Calculated properties

crystal  symmetry  method  ΔEf [eV per atom]  measured
trigonal LiFe3O6  #162  r2SCAN+U  -1.5  -
rhombohedral Ta3NbOs4Ga2  #166  r2SCAN meta-GGA  -0.3  -
monoclinic PaCl4F  #9  r2SCAN+rVV10  -2.5  -
monoclinic BiHgS2Cl  #12  vdW-DF3-opt2  -0.5  -
Ba2Pt3Zn14  R-3m  r2SCAN meta-GGA  -0.4  -
triclinic Hg2Mo2O7  #2  r2SCANh  -1.6  -
triclinic LiSrCu2F7  #1  r2SCAN meta-GGA  -2.7  -
tetragonal RbInS2  #122  r2SCAN meta-GGA  -1.1  -
rhombohedral LiAuBr2  #166  r2SCAN+D4  -0.9  -
orthorhombic NiBi3  #62  r2SCAN+rVV10  0.0  formation enthalpy = -8.001 kJ/mol (298.15 K, solution calorimetry in liquid Bi)
LiTe  P63/mmc  r2SCAN meta-GGA  -0.8  -
orthorhombic ScZnGa  #62  r2SCAN meta-GGA  -0.6  -